Computed values

With HSE03, we obtain for indium aluminum nitride (InAlN2) in P4/mmm, no. 123 a calculated energy gap of 2.21 eV. In the lab, Al0.5In0.5N (alloy, wurtzite, P63mc) shows an optical gap of 2.56 eV (film, sputtered on sapphire, degenerate n-type 10^20-10^21 cm-3, Burstein-Moss shifted).
With HSE06@PBE, we obtain for rutile germanium dioxide in P42/mnm, no. 136 (under 4 GPa pressure) a calculated energy gap of 3.98 eV. Measurements on GeO2 (rutile, P42/mnm) at ambient pressure find a band gap of 4.68 eV (10 K, optical absorption).